First-principles data

the cerium plutonium oxide CePu4O10 (space group I4/mmm, no. 139) was studied in r²SCAN+U, where its distance between the nearest plutonium and oxygen atoms equals 2.34 Å and its distance between the nearest cerium and oxygen atoms equals 2.35 Å.

Within r²SCAN, Sr6Ca3Ir intermetallic (space group Cmcm, no. 63) is found to have a V/N of 46.7 Å³ per atom.

Within r²SCAN+rVV10, the cesium bismuth scandium telluride Cs3BiSc2Te6 (space group C2/m, no. 12) is found to have a distance between the nearest scandium and tellurium atoms of 2.97 Å, a distance between the nearest bismuth and tellurium atoms of 3.12 Å and a distance between the nearest cesium and tellurium atoms of 3.69 Å.

the rubidium sodium technetium oxide RbNaTcO4 (space group I-4, no. 82) was studied in HSE06, where its maximum absolute site-projected moment within Tc spheres equals 0.44 Bohr magnetons.

wolframite-type magnesium molybdate was studied in GW (G0W0 from r²SCAN), where its calculated Eg equals 4.35 eV. Experiment gives MgMoO4 (C2/m) an optical gap of 4.97 eV (the energy at which the edge's Urbach tails converge, from 100 to 500 K, by optical absorption, on a single crystal).

Within r²SCAN, the yttrium silver titanium sulfide Y3Ag3TiS8 (space group R-3m, no. 166) is found to have a bandgap pressure coefficient αP of -38.7 meV/GPa, a calculated band-gap deformation potential dE_g/d ln V of 2.35 eV, a calculated V(∂Eg^dir/∂V) of 2.14 eV and a bulk modulus of elasticity of 60.7 GPa.

Within r²SCAN+U, NiNa4PoO6 (space group P-1, no. 2) is found to have a magnitude of the Ni spin magnetic moment with spin-orbit coupling of 1.70 Bohr magnetons and a total spin mag. moment incl. SO coupling of 2.00 μB per formula unit.

double perovskite strontium copper tellurate was studied in r²SCAN, where its elastic constant C11 equals 258 GPa, its elastic constant C12 equals 87.6 GPa, its elastic constant C13 equals 94.0 GPa, its elastic constant C33 equals 157 GPa, its elastic constant C44 equals 43.6 GPa and its elastic constant C66 equals 67.2 GPa.